Calculated properties

compound, space group, case, theory, remark, result, experiment
GaInN2, No. 156, +1.5% (10-10) biaxial strain, PET-MAD-S 1.6 (machine-learned potential), -, E(ε) − E(0) 5.713 meV per atom; avg. in-plane stress (+ = tension) 4.398 GPa, -
AgCl6Cs2Sb, No. 123, 6 GPa, PBE, -, calculated bandgap energy 0.00 eV, -
La2TaNbO8, P2, "+1% uniaxial strain along [001], other dimensions held", PBE0, -, calculated direct band gap 6.037 eV, -
Ge4SSe3, No. 7, -, LDA, -, directionally averaged hole effective mass (harmonic mean) 0.429 m_e; energy relative to the Pm ordering -0.054 meV per atom, -
Pd2Si, Fm-3m, +1.5% biaxial strain in the (001) plane, r2SCAN, -, V/N 15.5 A^3/atom, unstrained Pd2Si (P-62m): volume = 13.94 Å³/atom (diffraction)
ZrSiO4, Cmmm, -, MACE-MPA-0 (machine-learned potential), -, formation energy from the elements -2.97 eV atom⁻¹, "ZrSiO4 (I41/amd): formation enthalpy = -2024 kJ/mol (298 K, NIST-JANAF thermochemical tables)"
InGa2PBi2, I-4m2, -, MACE-MPA-0 (machine-learned potential), doubtful: it relaxed to a cell whose proportions differ from the given one's by over 8%, V/N 30.3 A^3/atom, -
SSeZn2, No. 156, "+3% biaxial strain in (0001), no Poisson relaxation", PBEsol, -, softest optical mode frequency at q = 0 (negative if unstable) 65.32 cm^-1; average high-frequency dielectric constant 6.705, -
BrIn2Sb, No. 8, -, r2SCAN+D3(BJ), -, directionally averaged hole effective mass (harmonic mean) 0.429 m_e, -
Pb3Se2Te, No. 164, -1.5% (0001) biaxial strain, MACE-MPA-0 (machine-learned potential), -, softest optical mode frequency at q = 0 (negative if unstable) 38.16 cm^-1, -
C6NbTa5, No. 174, 3 GPa, PBE, -, V/N 12.1 A^3/atom, -
CPb3, No. 6, "-3.6% uniaxial deformation along [100], cell otherwise fixed", PBEsol, -, calculated bandgap energy 0.00 eV, -